Calculated properties

## HfZr3O8 (Amm2)
r²SCAN results
atomic volume: 11.2 Å³ per atom

## Mg3Zn3TeS2Se3 (P31m)
LDA results
atomic volume: 23.8 Å³ per atom

## cubic PbTiO3 (Pm-3m), started as Pmmm
MACE-MPA-0+D3(BJ) (machine-learned potential) results
atomic volume: 12.3 Å³ per atom
expt.: PbTiO3 (P4mm): volume = 12.66 Å³/atom (90 K, diffraction)

## MgCu2-type SrAl2 (Fd-3m)
r²SCAN results
atomic volume: 23.5 Å³ per atom

## TiCoGa5 (P4/mmm)
GGA-PBE results
atomic volume: 15.6 Å³ per atom

## WMo (Cmmm)
LDA results
atomic volume: 15.2 Å³ per atom

## Pb2HfSnO6 (I4mm)
GGA-PBEsol results
atomic volume: 13.8 Å³ per atom

## VMnAs (P4/nmm)
r²SCAN results
remark: doubtful: it relaxed to a cell whose proportions differ from the given one's by over 8%
atomic volume: 13.3 Å³ per atom
expt.: volume = 14.97 Å³/atom (diffraction)

## Ni2AuSn (Cmcm)
PET-MAD-S 1.6 (machine-learned potential) results
atomic volume: 14.5 Å³ per atom

## In2NAs (Pmn2_1), +3.6% biaxial strain in the (001) plane
PW91 results
atomic volume: 22.7 Å³ per atom

## Si2CGe (Cm)
CHGNet 0.3.0 (machine-learned potential) results
remark: doubtful: it relaxed to a cell whose proportions differ from the given one's by over 8%
atomic volume: 14.8 Å³ per atom

## BaBiO2Cl (Cmcm)
PET-MAD-S 1.6 (machine-learned potential) results
atomic volume: 22.1 Å³ per atom

## HfZrN2 (P4/mmm), at 3 GPa
GGA-PBEsol results
atomic volume: 11.4 Å³ per atom

## Mo4S7Se (Cm)
r2SCAN+D3(BJ) results
atomic volume: 18.2 Å³ per atom

## NaCl-type GaN, -3% biaxial strain in the (001) plane
SevenNet-0+D3(BJ) (machine-learned potential) results
atomic volume: 9.4 Å³ per atom
expt.: unstrained GaN (P63mc): volume = 11.52 Å³/atom (diffraction)

## Ca2Zn3O5 (Immm)
rigid-ion Morse (force field) results
atomic volume: 11.5 Å³ per atom